Q: What does DFT (PBE) give for the (100) matlockite-type lanthanum oxide chloride surface (6.1 Å film)?
A: The E_vac − E_VBM is 5.11 eV.

Q: What does PBE+D3(BJ) give for a two-dimensional (2D) nanosheet of HfZrSSe₃ in Pm (1 layer)?
A: The E_vac − E_VBM is 5.64 eV.

Q: What does DFT (PBEsol) give for the (110) β-carborundum surface (6.2 Å film, hydrogen-capped)?
A: The E_vac − E_VBM is 5.14 eV.

Q: What does PBE+D3 give for the (010) KNa₂Cl₃ surface in Immm (14.8 Å film)?
A: The E_vac − E_VBM is 6.43 eV.

Q: What does PBE+D3(BJ) give for the (11-20) Mg₂ZnSTe₂ surface in P3m1 (6.5 Å film)?
A: The E_vac − E_VBM is 5.56 eV.

Q: What does PBEsol+D3(BJ) give for a sheet of Sb2Te3 in R-3m (3 layers)?
A: The E_vac − E_VBM is 4.47 eV.

Q: What does r2SCAN meta-GGA give for the (11-20) Pb₂SSe surface in P3m1 (10.1 Å film)?
A: The E_vac − E_VBM is 4.51 eV.

Task: estimate the HSEsol result for the (100) In₂TeS surface in Pmn2₁ (8.5 Å film).
Answer: E_vac − E_VBM 5.92 eV

Task: estimate the revPBE result for the (110) titania-B surface (10.7 Å film).
Answer: E_vac − E_VBM 7.09 eV
Experimentally, TiO2 (P42/mnm) has an ionisation energy of 8.2 eV ((110) face).

Q: What does DFT (PBEsol) give for the (11-20) surface of SnGe2SeTe2 in P3m1 (8.4 Å film)?
A: The E_vac − E_VBM is 4.69 eV.

Q: What does SCAN give for the (101) surface of Li2PdH4 in I4/mmm (3.7 Å film)?
A: The E_vac − E_VBM is 5.89 eV.

Task: estimate the DFT (PBEsol) result for the (010) surface of M'-YTaO4 in P2/c (16.6 Å film).
Answer: E_vac − E_VBM 7.56 eV

Q: What does PBE+D3 give for a two-dimensional (2D) nanosheet of GaAlTe₂ in P3m1 (2 layers)?
A: The E_vac − E_VBM is 5.21 eV.

Task: estimate the DFT (PBE) result for the (001) rocksalt scandium mononitride surface in Fm-3m (6.8 Å film).
Answer: E_vac − E_VBM 3.51 eV

Task: estimate the revTPSS result for the (11-20) B4 magnesium selenide surface (8.4 Å film).
Answer: E_vac − E_VBM 6.37 eV

Q: What does rev-vdW-DF2 give for a two-dimensional (2D) nanosheet of magnesium dichloride in Pmma (3 layers)?
A: The E_vac − E_VBM is 7.72 eV.

Task: estimate the r2SCAN meta-GGA result for the (001) potassium fluoride surface in Fm-3m (16.3 Å film).
Answer: E_vac − E_VBM 6.35 eV
In the lab, KF (Fm-3m) shows an ionisation energy of 10.44 eV (photoelectric threshold).

Task: estimate the HSE03 result for a two-dimensional (2D) nanosheet of BiSbSeTe₂ in P2/m (2 layers).
Answer: E_vac − E_VBM 5.21 eV

Q: What does r2SCAN meta-GGA give for the (100) zinc tin nitride surface in Pca2₁ (5.9 Å film)?
A: The E_vac − E_VBM is 5.25 eV.

Task: estimate the DFT (PBE) result for the (11-20) zinc silicon nitride surface in R-3m (7.1 Å film).
Answer: E_vac − E_VBM 4.52 eV

Task: estimate the DFT-LDA result for a two-dimensional (2D) nanosheet of Ga₂TeSe in P3m1 (2 layers) (remark: doubtful).
Answer: E_vac − E_VBM 5.45 eV

Task: estimate the PBE0@PBE result for the (11-20) Cd₂PI surface in P3m1 (8.7 Å film).
Answer: E_vac − E_VBM 6.09 eV

Q: What does r2SCAN meta-GGA give for the (11-20) surface of Al3PAs2 in P3m1 (8.0 Å film)?
A: The E_vac − E_VBM is 5.76 eV.

Q: What does DFT (PBEsol) give for the (110) zincblende cuprous chloride surface (5.6 Å film)?
A: The E_vac − E_VBM is 5.35 eV.

Q: What does rSCAN give for the (110) chalcopyrite beryllium silicon nitride surface (5.8 Å film)?
A: The E_vac − E_VBM is 6.57 eV.

Q: What does DFT (PBEsol) give for the (110) chalcopyrite copper gallium selenide surface in I-42d (5.9 Å film)?
A: The E_vac − E_VBM is 5.32 eV.

Task: estimate the rev-vdW-DF2 result for a two-dimensional (2D) nanosheet of SnGeSSe in Pmc2₁ (1 layer) (remark: doubtful).
Answer: E_vac − E_VBM 5.07 eV

Task: estimate the optB86b-vdW result for the (110) surface of fluorite CdF2 in Fm-3m (9.4 Å film).
Answer: E_vac − E_VBM 7.37 eV
In experiments on CdF2 (Fm-3m), the ionisation energy is 11.7 eV (photoemission threshold, Ar-sputtered and annealed surface, UPS).

Q: What does revPBE give for a (100)-oriented film of caesium bifluoride (about 9 Å thick (on the ordered crystal's own axes), with Br for the outermost F)?
A: The E_vac − E_VBM is 6.19 eV.

Task: estimate the PBE+D3(BJ) result for the (100) Cd₂ZnS₂Se surface in Imm2 (8.1 Å film).
Answer: E_vac − E_VBM 5.90 eV

Q: What does HSE06@PBE give for the (100) surface of Li3PS4 in I-42m (8.4 Å film)?
A: The E_vac − E_VBM is 6.47 eV.

Q: What does DFT (PBE) give for the (010) Ga₂AsN surface in Cm (16.0 Å film)?
A: The E_vac − E_VBM is 5.14 eV.